Simulation summary

rock-salt KBr in Fm-3m by BLYP (remark: without LO-TO splitting) → highest optical phonon frequency at Γ 92 cm⁻¹ [experiment: KBr (Fm-3m): highest zone-centre phonon = 115 cm⁻¹ (film, far-infrared transmission)]
rock-salt YbS in Fm-3m by LDA (remark: without LO-TO splitting) → highest optical phonon frequency at Γ 254 cm⁻¹ [experiment: zone-centre TO phonon = 199 cm⁻¹ (IR)]
AlB2-type MgB2 by revPBE+D3 (remark: without LO-TO splitting) → highest optical phonon frequency at Γ 706 cm⁻¹
Ag2WO4 in Pnn2, #34 by BLYP (remark: without LO-TO splitting) → highest optical phonon frequency at Γ 845 cm⁻¹ [experiment: Ag2WO4 (Fd-3m): highest zone-centre phonon = 912 cm⁻¹ (powder, micro-Raman)]
α-Na3PS4 by BEEF-vdW (remark: without LO-TO splitting) → highest optical phonon frequency at Γ 539 cm⁻¹ [experiment: highest zone-centre phonon = 570 cm⁻¹ (powder, 100 K, Raman)]
diamond (C) by r2SCAN-L (remark: without LO-TO splitting) → highest optical phonon frequency at Γ 1296 cm⁻¹ [experiment: highest zone-centre phonon = 1332 cm⁻¹ (diamond, single crystal, Raman)]
SrBi2Nb2O9 in Cmc2_1, #36 by AM05 (remark: without LO-TO splitting) → highest optical phonon frequency at Γ 865 cm⁻¹
orthorhombic K3SbS4 by PBE+D3 (remark: without LO-TO splitting) → highest optical phonon frequency at Γ 365 cm⁻¹ [experiment: highest zone-centre phonon = 390 cm⁻¹ (powder, Raman)]
anatase (TiO2) by r2SCAN0 (remark: without LO-TO splitting) → highest optical phonon frequency at Γ 658 cm⁻¹ [experiment: highest zone-centre phonon = 639 cm⁻¹ (anatase, powder, Raman)]
xenotime YPO4 in I4_1/amd, #141 by MS2 (remark: without LO-TO splitting) → highest optical phonon frequency at Γ 1052 cm⁻¹ [experiment: highest zone-centre phonon = 1058 cm⁻¹ (Raman)]
ZnTe in F-43m by SCAN (remark: without LO-TO splitting) → highest optical phonon frequency at Γ 178 cm⁻¹ [experiment: highest zone-centre phonon = 177 cm⁻¹ (zinc blende, single crystal, 300 K, off-resonance Raman)]
EuPd2Si2 in I4/mmm by r2SCANh (remark: without LO-TO splitting) → highest optical phonon frequency at Γ 360 cm⁻¹ [experiment: highest zone-centre phonon = 339 cm⁻¹ (tetragonal ThCr2Si2-type, single crystal, 300 K, Raman scattering)]
tetragonal Na3SbS4 in P-42_1c, #114 by PET-OMAD, harmonic, on a structure that the potential relaxed and DFT didn't (remark: without LO-TO splitting) → highest optical phonon frequency at Γ 380 cm⁻¹
spinel CdCr2O4 in Fd-3m by revPBE (remark: without LO-TO splitting) → highest optical phonon frequency at Γ 630 cm⁻¹ [experiment: highest zone-centre phonon = 647 cm⁻¹ (cubic spinel, single crystal, 290 K, Raman scattering)]
wurtzite InN in P63mc by optB88-vdW (remark: without LO-TO splitting) → highest optical phonon frequency at Γ 545 cm⁻¹ [experiment: InN (F-43m): highest zone-centre phonon = 457 cm⁻¹ (film, Raman scattering)]
c-ZrO2 by SCAN (remark: without LO-TO splitting) → highest optical phonon frequency at Γ 572 cm⁻¹ [experiment: ZrO2 (monoclinic, P21/c): highest zone-centre phonon = 753 cm⁻¹ (powder, Raman spectroscopy)]
delafossite CuCrO2 by r2SCANh (remark: without LO-TO splitting) → highest optical phonon frequency at Γ 720 cm⁻¹ [experiment: highest zone-centre phonon = 702.7 cm⁻¹ (3-layer polytype, powder, Raman)]
clausthalite (PbSe) by optB86b-vdW (remark: without LO-TO splitting) → highest optical phonon frequency at Γ 50 cm⁻¹ [experiment: zone-centre TO phonon = 44 cm⁻¹ (NaCl type, 77 K)]
B1 PbS by optB86b-vdW (remark: without LO-TO splitting) → highest optical phonon frequency at Γ 70 cm⁻¹ [experiment: highest zone-centre phonon = 65.04 cm⁻¹ (300 K, zone-centre TO phonon)]
B1 MgS by revPBE+D3 (remark: without LO-TO splitting) → highest optical phonon frequency at Γ 271 cm⁻¹ [experiment: highest zone-centre phonon = 240 cm⁻¹ (infrared spectroscopy)]
Na2Ti3O7 in P21/m by LDA (remark: without LO-TO splitting) → highest optical phonon frequency at Γ 913 cm⁻¹
cubic perovskite KCoF3 by r2SCAN+U, harmonic (remark: without LO-TO splitting) → highest optical phonon frequency at Γ 446 cm⁻¹ [experiment: highest zone-centre phonon = 423 cm⁻¹ (at room temperature, by infrared reflectivity, on a single crystal)]
CuAs2O4 in P42/mbc by optB88-vdW (remark: without LO-TO splitting) → highest optical phonon frequency at Γ 728 cm⁻¹ [experiment: highest zone-centre phonon = 806.4 cm⁻¹ (tetragonal trippkeite (schafarzikite type), 295 K, Raman spectroscopy)]
gamma-CuBr in F-43m by PBE+D3 (remark: without LO-TO splitting) → highest optical phonon frequency at Γ 140 cm⁻¹ [experiment: highest zone-centre phonon = 135 cm⁻¹ (77 K, inelastic neutron scattering)]